First-principles data

OsGe (P2$_1$3) | PW91 | computed lowest direct band-gap energy E$_{dir}$ 0.408 eV
Sc2BiAlO6 (R3) | PBE0 | computed lowest direct band-gap energy E$_{dir}$ 4.391 eV
ZnMgGe$_2$O$_6$ (R3), at 6 GPa | PBE0@PBE | computed lowest direct band-gap energy E$_{dir}$ 6.045 eV
thallium monoiodide (TlI), free-standing 2D crystal, +0.5% biaxial strain in its plane | r2SCAN | computed lowest direct band-gap energy E$_{dir}$ 3.227 eV
SnHf$_2$O$_6$ (Immm) | PBE0 | computed lowest direct band-gap energy E$_{dir}$ 4.319 eV
cubic perovskite barium metastannate | GW (G0W0@PBEsol) | computed lowest direct band-gap energy E$_{dir}$ 1.834 eV; vs measured: smallest direct gap 3.1 eV (cubic perovskite, single crystal, optical transmission)
Ga$_2$ScN$_3$ (P3m1) | HSE03 | computed lowest direct band-gap energy E$_{dir}$ 3.366 eV
Ge$_2$SSe (Pmn2$_1$), at 3 GPa | rVV10 | computed lowest direct band-gap energy E$_{dir}$ 1.036 eV; vs measured: Ge2SSe (alloy, Pnma) at ambient pressure: smallest direct gap 1.38 eV (polarised absorption and photoreflectance)